crystal; space group; system; theory; result; experimental value
TiSiC2; P3m1, No. 156; substitutional indium impurity at the silicon site (In_Si) (site 3 of 3), 16.7% In-doped; PBEsol; "lattice constant a 3.214 Å; lattice parameter c 16.15 Å; ⟨d⟩ from the doped site to its 4 NNs 2.167 Å; change in average atomic volume 3.917 %"; -
Pt2SSeTe2; Pm, No. 6; -; PBE+D3(BJ); "lattice constant a 4.843 Å; lattice parameter b 3.879 Å; lattice parameter c 6.716 Å; conventional-cell β 90.18 °"; -
WMo3SeTe7; P3m1; Sb substituting for Te (site 4 of 7), 4.76% Sb; r2SCAN+rVV10; "lattice constant a 3.502 Å; lattice parameter c 28.09 Å; ⟨d⟩ from the doped site to its 3 NNs 2.766 Å; change in average atomic volume -0.534 %"; -
Ga8Se7S; P1; -; PBE+D3(BJ); "lattice constant a 3.762 Å; lattice parameter b 6.507 Å; lattice parameter c 16.26 Å"; -
BaPb3; R-3m; -; PBEsol; "lattice constant a 7.277 Å; lattice parameter c 25.48 Å; ρ_calc 9.708 g/cm^3; mean nearest-neighbour (NN) spacing 3.362 Å; shortest nearest-neighbor distance 3.201 Å"; a = 7.287, c = 25.77 Å (hR9), density 9.62 g/cm³ (Mg3In type, single crystal, X-ray density, single-crystal X-ray diffraction)
mohite (Cu2SnS3); -; -; r2SCAN; "lattice constant a 6.642 Å; lattice parameter b 11.50 Å; lattice parameter c 6.665 Å; conventional-cell β 109.7 °"; a = 6.653, b = 11.537, c = 6.665 Å (single crystal, single-crystal X-ray diffraction, on the paper's own axes)
InGaAl2N4; Cm; Ge substituting for Al (site 2 of 4), 1 in 8; r2SCAN; "lattice constant a 11.97 Å; lattice parameter b 3.227 Å; lattice parameter c 11.29 Å; ⟨d⟩ from the doped site to its 4 NNs 1.911 Å; change in average atomic volume 1.450 %"; -
Cs2RbF3; Fmmm; under -1.2% of biaxial strain in the (110) plane ({100} on the underlying cubic axes); PBE; "lattice constant a 5.940 Å; lattice parameter b 6.059 Å; lattice parameter c 17.78 Å"; -
epsilon-Cu3Sn; Pmmn, No. 59; -; PBEsol; "lattice constant a 4.260 Å; lattice parameter b 5.435 Å; lattice parameter c 4.787 Å; ρ_calc 9.269 g/cm^3; mean nearest-neighbour (NN) spacing 2.599 Å; shortest nearest-neighbor distance 2.567 Å"; a = 4.32, b = 5.49, c = 4.74 Å (diffraction, on the paper's own axes), density 8.9 g/cm³ (orthorhombic Cu3Ti type)
skutterudite CoP3; -; substitutional zinc impurity at the cobalt site (Zn_Co), 12.5% Zn-doped; PBEsol; "lattice constant a 7.705 Å; ⟨d⟩ from the doped site to its 6 NNs 2.382 Å; change in average atomic volume 2.620 %"; -
full-Heusler NbFe2Al; Fm-3m; -; PBE; "lattice constant a 5.919 Å; ρ_calc 7.417 g/cm^3; mean nearest-neighbour (NN) spacing 2.563 Å; shortest nearest-neighbor distance 2.563 Å"; -
MoCo; P4/mmm, No. 123; -; PBEsol; "lattice constant a 2.615 Å; lattice parameter c 3.656 Å; ρ_calc 10.29 g/cm^3; mean nearest-neighbour (NN) spacing 2.600 Å; shortest nearest-neighbor distance 2.600 Å"; -
CdGa4As4S; R3m, No. 160; -; r2SCAN; "lattice constant a 4.021 Å; lattice parameter c 49.76 Å; ρ_calc 5.171 g/cm^3; mean nearest-neighbour (NN) spacing 2.437 Å; shortest nearest-neighbor distance 2.304 Å"; -
Sn3S2Se4; P3m1, No. 156; -; PBE+D3(BJ); "lattice constant a 3.777 Å; lattice parameter c 17.96 Å"; -
K2PtC2; P-3m1, No. 164; substitutional gold impurity at the platinum site (Au_Pt), biaxial ε∥ = +2% on (0001), 25% Au; PBE; "lattice constant a 5.291 Å; lattice parameter c 5.225 Å; ⟨d⟩ from the doped site to its 2 NNs 1.986 Å; change in average atomic volume 0.154 %"; -
CaHfPt2; Amm2, No. 38; -; LDA; "lattice constant a 4.444 Å; lattice parameter b 3.394 Å; lattice parameter c 10.06 Å; ρ_calc 13.32 g/cm^3; mean nearest-neighbour (NN) spacing 2.733 Å; shortest nearest-neighbor distance 2.688 Å"; -
CuBiSCl2; Cmcm, No. 63; substitutional zinc impurity at the copper site (Zn_Cu), 25% Zn-doped; r2SCAN+D3(BJ); "lattice constant a 4.201 Å; lattice parameter b 12.29 Å; lattice parameter c 8.569 Å; ⟨d⟩ from the doped site to its 2 NNs 2.422 Å; change in average atomic volume 3.716 %"; -
TaNbMo2P4; Amm2; Pb substituting for Mo (site 1 of 2), 1 in 6; r2SCAN; "lattice constant a 3.337 Å; lattice parameter b 6.566 Å; lattice parameter c 11.58 Å; ⟨d⟩ from the doped site to its 6 NNs 2.698 Å; change in average atomic volume 4.682 %"; -
Au3CuSn4; P-3m1; In substituting for Sn (next to 3 Au and 3 Cu), 1 in 16; PBE; "lattice constant a 4.357 Å; lattice parameter c 10.99 Å; ⟨d⟩ from the doped site to its 6 NNs 2.846 Å; change in average atomic volume -0.405 %"; -
TaW2Mo; C2/c, No. 15; -; PBEsol; "lattice constant a 6.355 Å; lattice parameter b 8.951 Å; lattice parameter c 5.504 Å; ρ_calc 16.71 g/cm^3; mean nearest-neighbour (NN) spacing 2.744 Å; conventional-cell β 125.1 °"; -
Si2CGe; P-4m2, No. 115; -; r2SCAN; "lattice constant a 3.484 Å; lattice parameter c 9.935 Å"; -
CeLaH4; R-3m, No. 166; -; PBEsol; "lattice constant a 3.875 Å; lattice parameter c 19.06 Å"; -
scheelite-type NaReO4; -; substitutional nitrogen impurity at the oxygen site (N_O), 6.25% N-doped; r2SCAN; "lattice constant a 5.326 Å; lattice parameter c 11.67 Å; mean shortest interatomic distance from the doping site 1.799 Å; change in average atomic volume 0.387 %"; -
wurtzite AlN; P63mc; C substituting for N, 1 in 18; PBEsol; "lattice constant a 3.133 Å; lattice parameter c 4.965 Å; ⟨d⟩ from the doped site to its 4 NNs 1.956 Å; change in average atomic volume 0.987 %"; -
IrPt3Si4; Pm, No. 6; substitutional gallium impurity at the platinum site (Ga_Pt) (site 2 of 3), 8.33% Ga-doped; r2SCAN; "lattice constant a 5.516 Å; lattice parameter b 3.614 Å; lattice parameter c 5.982 Å; ⟨d⟩ from the doped site to its 10 NNs 2.705 Å; change in average atomic volume 0.706 %"; -
Sb2SeTe2; R3m, No. 160; -; PBE+D3(BJ); "lattice constant a 4.186 Å; lattice parameter c 29.03 Å; ρ_calc 6.534 g/cm^3; mean nearest-neighbour (NN) spacing 2.948 Å; average layer spacing d_avg 9.675 Å"; -
Sc2In2AlGaN6; Pmm2, No. 25; substitutional cadmium impurity at the indium site (Cd_In) (site 2 of 2), 1-in-4 replacement; PBE; "lattice constant a 3.162 Å; lattice parameter b 4.564 Å; lattice parameter c 9.460 Å; ⟨d⟩ from the doped site to its 6 NNs 2.378 Å; change in average atomic volume 0.547 %"; -
β-K2CO3; -; substitutional boron impurity at the carbon site (B_C), 12.5% B-doped; r2SCAN; "lattice constant a 5.603 Å; lattice parameter b 10.07 Å; lattice parameter c 6.756 Å; ⟨d⟩ from the doped site to its 3 NNs 1.358 Å; change in average atomic volume 0.606 %"; -
ordered Hg0.5Zn0.5S; P3m1, No. 156; -; PBE; "lattice constant a 4.023 Å; lattice parameter c 20.00 Å"; -
As2Te3; C2/m, No. 12; -; PBE+D3(BJ); "lattice constant a 14.06 Å; lattice parameter b 4.034 Å; lattice parameter c 9.729 Å; conventional-cell β 96.29 °"; a = 14.4 Å (300 K, on the paper's own axes)
CuAlNCl; P3m1, No. 156; substitutional zinc impurity at the aluminum site (Zn_Al), 11.1% Zn-doped; PBE; "lattice constant a 3.260 Å; lattice parameter c 6.296 Å; ⟨d⟩ from the doped site to its 3 NNs 2.009 Å; change in average atomic volume 1.891 %"; -
ordered SnS1.5Se0.5; P3m1, No. 156; substitutional aluminum impurity at the tin site (Al_Sn) (next to 3 S and 3 Se), 12.5% Al-doped; r2SCAN+D3(BJ); "lattice constant a 3.645 Å; lattice parameter c 12.19 Å; ⟨d⟩ from the doped site to its 6 NNs 2.524 Å; change in average atomic volume -1.894 %"; -